When MgZn₂Se₃ (space group #119) is calculated with PBEsol, the mean atomic volume is 24 Å³/atom. When Ba2TlSbO6 (space group I4/m) (at 8 GPa) is calculated with PET-OMAD-S (machine-learned potential), the mean atomic volume is 14 Å³/atom. When CdAg (space group #166) is calculated with r2SCAN, the mean atomic volume is 19 Å³/atom. In experiments on CdAg (Pm-3m), the volume is 18.46 Å³/atom (diffraction). When Mg2Zn3Se4Te (space group R3m) (-3.6% uniaxial strain along [1-100]) is calculated with r²SCAN+D3(BJ), the mean atomic volume is 25 Å³/atom. When LaOsSi₃ (space group #107) (-3% biaxial strain parallel to (001)) is calculated with PET-OMat-S (machine-learned potential), the mean atomic volume is 18 Å³/atom. When SnGe₃S₂Se₂ (space group #160) (at p = 1.5 GPa) is calculated with LDA, the mean atomic volume is 21 Å³/atom. We ran PET-OMat-S (machine-learned potential) on Ti₂Ge₅C₇ (space group #160) (-1.2% biaxial strain parallel to (0001)) and found that its mean atomic volume is 12 Å³/atom. When ZrRuAu₂ (space group #123) is calculated with r2SCAN, the mean atomic volume is 17 Å³/atom. We ran r2SCAN on HgCu4 (space group I4/m) and found that its mean atomic volume is 13 Å³/atom. We ran PET-OMat-S (machine-learned potential) on Al₅AsSb₄ (space group #160) (+3% uniaxial deformation along [1-100]) and found that its mean atomic volume is 29 Å³/atom. When alpha-Ti₃C₂Si is calculated with PET-MAD-S 1.6 (machine-learned potential), the mean atomic volume is 12 Å³/atom. Experiment gives it a volume of 12.06 Å³/atom (diffraction). When GaP (space group #187) is calculated with GFN1-xTB (tight binding), the mean atomic volume is 19 Å³/atom. Experimentally, GaP (F-43m) has a volume of 20.24 Å³/atom (diffraction).